First-principles data

Crystal	Space group	Case	Method	Result	lab value
Pt3HgZn2	P4/mmm, #123	-	r2SCAN	crystal density 16.58 g/cm3; energy relative to the most stable decomposition products 36 meV/atom; atomisation energy per atom 3.82 eV per atom; total DOS at the Fermi energy 0.223 per eV per atom	-
SnClF	Pnma, #62	-	HSE06	calculated energy gap 4.35 eV	-
LiCaFeAs2	P2/m, #10	-	r2SCAN	V/N 20.5 Å3/atom	-
K2CaTiO4	I-4, #82	-	r2SCAN	formation energy per atom -2.73 eV per atom	-
CeNF	R-3m, #166	-	r2SCAN+rVV10	formation energy per atom -2.87 eV per atom	-
vacancy-ordered double perovskite Rb2TeCl6	Fm-3m, #225	-	evGW0	calculated energy gap 4.51 eV	optical gap = 2.38 eV (300 K, diffuse reflectance)
CaCdO2	R-3m, #166	-	r2SCAN	hole effective mass in the heaviest direction 1.68 m₀; energy separation to the next band at the valence band maximum 0.00 eV; smallest splitting between the lowest and next conduction bands near the conduction band minimum 4.24 eV; closest approach in energy of the top valence band to the next lower band around the VBM 0.00 eV	-
CeTh2O4Se2	I4mm, #107	-	r2SCAN	magnetic moment 0.00 μB per atom	-
IrSbS	Pmn2_1, #31	-	r2SCAN	calculated energy gap 0.78 eV	-
AuAlS2	R-3m, #166	-	G0W0@r2SCAN (with r2SCAN's spin-orbit coupling added)	calculated direct QP gap (G₀W₀+SOC) 3.14 eV; calculated ΔE_g (direct minus fundamental, SOC-corrected G0W0) 0.40 eV	-
Mo3Ir	Pm-3n	-	PBEsol	formation energy per atom -0.10 eV per atom	-
ScGaSe2S	Pmn21	temperature: 300	Boltzmann equation in PET-OMAD (on a structure that the potential relaxed and DFT didn't)	isotropic average of the lattice thermal conductivity κ_l at 300 K from MLP-based BTE calculations 5.40 W/m·K; lattice thermal conductivity (LTC) along the highest-LTC direction, MLFF-based BTE, 300 K 8.50 W/m·K; κ_L along the lowest-κ direction at 300 K (MLIP, BTE) 2.70 W/m·K; max-to-min anisotropy ratio of the phonon thermal conductivity at 300 K from BTE calculations with a machine-learned force field 3.16; average lattice thermal conductivity without isotope scattering at 300 K from the Boltzmann transport equation with a machine-learned interatomic potential 5.50 W/m·K; mode-averaged relative phonon linewidth ⟨Γ/ω⟩ (MLFF + BTE, 300 K) 1.4 %	-
Cr2Se2IBr	Ama2, #40	-	r2SCAN+rVV10	formation energy per atom -0.82 eV per atom	-
Th4PdAg	I422, #97	-	r2SCAN	formation energy per atom -0.28 eV per atom	-
CeOsSi	I4_1md, #109	-	PBE	formation energy per atom -0.51 eV per atom	-
TiTc2Al2	I4/mmm	-	PBEsol	magnetic moment 0.00 μB per atom	-